rev-vdW-DF2 predicts that trigonal GeS (P3m1, No. 156) has an average volume per atom of 23.4 Å3/atom. As measured, GeS (Pnma) has a volume of 20.48 Å³/atom (diffraction). r²SCAN predicts that the (11-20) hexagonal NaIBr2 surface (P6_3/mmc, No. 194) (film thickness 4.6 Å) has an E_surf of 0.09 J/m². r²SCAN predicts that the neutral v_{Ga} defect (site 1 of 3) in orthorhombic Ga3Ba4Ge (Pmm2, No. 25) (cell size N_atoms = 32) has an electronic density of states near the Fermi level (within about 0.4 eV) of 0.774 states/eV per atom. r²SCAN predicts that the neutral Cu_{In} defect in hexagonal InCu (P6_3/mmc, No. 194) (cell size N_atoms = 24) has an average outward breathing displacement of the defect's nearest neighbours of -0.028 angstrom and a max. displacement of host atoms of 0.112 angstrom. MS-B86bl predicts that tetragonal Al2TeSe4 (I4/m, No. 87) has an orientationally averaged effective hole mass (harmonic average) of 1.106 mₑ. r²SCAN predicts that the (010) orthorhombic ZnNi2Sc2 surface (Immm, No. 71) (film thickness 5.1 Å) has an electron work function of 3.87 eV. rev-vdW-DF2 predicts that the (100) tetragonal AlTa4Ge surface (I422, No. 97) (film thickness 12.5 Å) has an electron work function of 4.14 eV. GGA-PBEsol predicts that tetragonal OsTa3 (P4/mmm, No. 123) has an electronic density of states near the Fermi level (within about 0.4 eV) of 0.487 states/eV per atom. MACE-MPA-0+D3(BJ) (machine-learned potential) predicts that the (110) tetragonal ordered Sc0.5In0.25Al0.25N surface (P4/mmm, No. 123) (film thickness 11.1 Å) has an E_surf of 1.37 J/m². BEEF-vdW predicts that tetragonal ScYMg14 (P4/mmm, No. 123) has a bulk modulus of 39 GPa. PBEsol+DMFT gives the neutral v_{O} defect (next to 2 Ru) in hexagonal perovskite Ru2CaBa3O9 (cell size N_atoms = 30) (remark: not the ground state; doubtful: the result may owe much to the strain of another method's geometry) a largest paramagnetic-state d-shell local moment at long times of 2.242 μ_B and a largest instantaneous d-shell magnetic moment of 2.589 μ_B. HSE gives the neutral v_{Al} defect in δ-AlLiO2 (cell size N_atoms = 40) a computed widest DOS gap near the Fermi level E_F of 6.442 eV, a computed occupied-unoccupied gap of 0.000 eV, a cell spin magnetic moment of 3 μ_B and a maximum spin magnetic moment on a single atom of 0.671 μ_B. HSE predicts that the (100) tetragonal CoGdSi3 surface (I4mm, No. 107) (film thickness 4.0 Å) has a computed electronic band gap of 0.00 eV. BLYP predicts that the (001) surface of MnTe2 (Pa-3) (6.3 Å film) has a magnetic moment of 1.03 μ_B/atom. HSE predicts that the (010) surface of GaAlS2Se (Cm) (9.3 Å film) (remark: doubtful: the cells may differ in a second way, such as a distortion that only some of them made, so their differences needn't come from the stated change) has a computed E_g^dir of 3.328 eV. SevenNet-l3i5+D3(BJ) (machine-learned potential) predicts that the O_{F} defect in tetragonal K3H2F (I4/mmm, No. 139) (substituted fraction x = 1/9) has a substitution energy E_sub of 3.42 eV. HSE gives Co5Ga3Sn2 (P21/m) an electronic density of states near the Fermi level (within about 0.4 eV) of 0.497 states/eV per atom. LDA gives a neutral Te vacancy in MoSeTe (P63mc) (24-atom cell, from the pure elements) (remark: doubtful: it includes the strain energy of another functional's geometry) an energy of formation of 2.96 eV. rev-vdW-DF2 predicts that tetragonal IrNb (P4/mmm, No. 123) has an electronic density of states near the Fermi level (within about 0.4 eV) of 0.833 states/eV per atom. GGA-PBEsol predicts that the (100) monoclinic Nb2SnBaO8 surface (C2/m, No. 12) (film thickness 9.0 Å) has an electron affinity (EA) of 4.43 eV. r²SCAN gives the (11-20) rhombohedral CrFrSe2 surface (R-3m, No. 166) (film thickness 3.9 Å) a magnetic moment of 0.75 μ_B/atom. GGA-PBEsol predicts that the Ti_{Sc} defect (next to 10 Cu and 8 Ni) in orthorhombic Cu5Ni5Sc2 (Pmmm, No. 47) (substituted fraction x = 1/4) has an electronic density of states near the Fermi level (within about 0.4 eV) of 0.825 states/eV per atom. r²SCAN gives the neutral Zn_{Au} defect (next to 1 Zn) in rhombohedral ZnAu2PtBa6 (R3, No. 146) (30-atom supercell, referenced to the pure elements) an energy of formation of 1.41 eV. MACE-MPA-0 (machine-learned potential) predicts that the (11-20) trigonal ordered Sc0.5In0.5N surface (P3m1, No. 156) (film thickness 3.6 Å) has an E_surf of 1.22 J/m².